At the DFT-LDA level, the (100) surface of GeSiO4 in Pmn21 (5.5 Å film) shows an electron affinity of 5.31 eV.
According to DFT (PBE), Sn3GeHf2N8 in Pm (remark: doubtful) has a hole mass (harmonic mean over directions) of 1.423 m_e.
According to MS2, K4 Nb1 S12 Ta3 in R3m, no. 160 has a volume of 23.4 Å³/atom.
According to LDA (VWN), tolbachite (CuCl2) in C2/m has a largest spin moment on one atom of 0.041 μB. When it is measured, the ordered moment is 0.5 μB (for Cu, at 2 K, by neutron diffraction, on a powder).
At the DFT (PBE) level, L12 LiAu₃ (remark: doubtful) shows a density of states within about 0.2 eV of the Fermi level of 0.250 states/eV per atom.
At the DFT-LDA level, Br3 Ca4 I1 Si1 in P4̄3m, no. 215 shows a calculated band gap of 0.38 eV.
At the r²SCAN+D3(BJ) level, a 2D sheet of tetragonal BiOBr in P4/nmm, no. 129 (1 layer) shows an energy of formation of -1.32 eV/atom.
At the DFT (PBEsol) level, ordered Mg₀.₅Zn₀.₅O in R3̄m, no. 166 shows a volume of 9.5 Å³/atom.
According to DFT (PBE), a Si atom occupying a Sb lattice site (Si(Sb)) in As1 B2 Sb1 in R3m, no. 160 (1 in 7) has a lattice constant a of 3.536 Å, a lattice constant c of 17.46 Å, a mean distance from the doped site to its 4 nearest neighbours of 2.052 Å and a change in volume per atom of -2.804 %.
According to r²SCAN+rVV10, a C atom occupying a N lattice site (C(N)) in Li2 Mn1 N2 in P3̄m1, no. 164 (6.25% C) has a net spin moment of the cell of 23 μB and a largest spin moment on one atom of 2.969 μB.
At the HSE06@PBE level, a sheet of WSSe in P-3m1 (3 layers) (remark: doubtful) shows an ionization energy of 5.38 eV.
According to DFT (PBE), B substituting for C in VNbCN in R3m (1 in 7) has a lattice constant a of 3.064 Å, a lattice constant c of 14.94 Å, a mean distance from the doped site to its 6 nearest neighbours of 2.155 Å and a change in volume per atom of 0.492 %.